## defect chalcopyrite mercury selenogallate (space group I-4), (110)-plane biaxial strain: -3%
HSE06@PBE results
theoretical VBM–CBM gap: 1.65 eV
experiment: unstrained HgGa2Se4 (I-4): band gap 1.95 eV (300 K, unpolarized, optical absorption)

## PdAu (space group R-3m)
revPBE results
remark: doubtful
near-Fermi-level density of states (DOS, window half-width ≈ 0.2 eV): 0.628 states/eV per atom

## MgNi2O3 (space group P-3m1), (0001)-plane biaxial strain: -3%
WC results
electron effective mass m*: 1.04 m_0

## ordered MoS0.75Se1.25 (space group P3m1), ordered P3m1 structure with 30% unlike-atom pairs
GFN1-xTB (tight binding) results
remark: doubtful: it relaxed to a cell whose proportions differ from the given one's by over 8%
average volume per atom: 19.3 Å³ per atom

## W4CoCu (space group R-3m)
PET-OMat-S (machine-learned potential) results
heat of formation: 0.88 eV per atom

## TiWSi4 (space group Amm2)
r2SCAN results
average volume per atom: 13.9 Å³ per atom

## Sn4Ge4Te9S3 (space group P1)
LDA results
remark: doubtful: the gap is so narrow that the bands may be inverted
harmonic mean of the directional hole effective masses: 0.642 m_0

## SnCSi2O8 (space group P3)
PBE results
theoretical lowest direct band-gap energy E_dir: 2.672 eV

## Ga3PSb2 (space group P3m1), at 1.5 GPa
PBE results
theoretical VBM–CBM gap: 0.00 eV

## NbMo3C2N2 (space group Pm)
BLYP results
average volume per atom: 11.0 Å³ per atom

## NiCr2O4 (space group Fd-3m), -0.75% uniaxial strain along [001]
BLYP results
near-Fermi-level density of states (DOS, window half-width ≈ 0.4 eV): 0.485 states/eV per atom
spin polarisation in the vicinity of the Fermi level: 98.31 %
maximum local spin moment: 2.629 μ_B
experiment: unstrained NiCr2O4 (Fddd): ordered moment 1.83 μB (for Ni, 2 K, neutron powder diffraction)

## ordered Zr0.25Ti0.75Si (space group Pm), external pressure of 8 GPa
r2SCAN results
a-axis lattice constant: 5.012 Å
b-axis lattice constant: 3.623 Å
cell length c: 6.526 Å
ρ: 4.865 g/cm³
avg. NN distance rNN: 2.469 Å
shortest center-to-vertex distance in the Ti coordination polyhedron: 2.525 Å